Calculated properties

Within optB86b-vdW, A15 Cr3Ga is found to have a formation energy of -0.05 eV atom⁻¹. Experiment gives Cr3Ga (Pm-3n) a formation enthalpy of -47.2 kJ/mol (powder, 298 K, direct synthesis calorimetry).
niter (KNO3) was studied in revPBE+D3, where its formation energy equals -1.02 eV atom⁻¹. Experiment gives it a formation enthalpy of -117.76 kcal/mol (niter, 298 K).
Fe3Y [R-3m] was studied in r2SCAN meta-GGA, where its formation energy equals 0.01 eV atom⁻¹.
Within vdW-DF-cx, CeMoO4Cl [Pc] is found to have a formation energy of -2.55 eV atom⁻¹.
Within vdW-DF3-opt2, chalcopyrite MgP2Si is found to have a formation energy of -0.45 eV atom⁻¹.
Within HSE06+D3, KTP-type AsKO5Ti is found to have a formation energy of -2.27 eV atom⁻¹.
Within r²SCAN+D4, α-AgGaO2 [R-3m] is found to have a formation energy of -1.46 eV atom⁻¹.
Within B3LYP, perovskite F3MnNa is found to have a formation energy of -3.03 eV atom⁻¹.
nine-layer rhombohedral BaO3Ru was studied in revPBE+D3, where its formation energy equals -1.76 eV atom⁻¹.
Within HSE06+D3, TlAsS2 [P21/c] is found to have a formation energy of -0.29 eV atom⁻¹.
Within GGA-PBE, LiBa4Ta3O12 [P63mc] is found to have a formation energy of -2.97 eV atom⁻¹.
Within DFT-LDA, BaLa2O5Zn [I4/mcm] is found to have a formation energy of -3.13 eV atom⁻¹.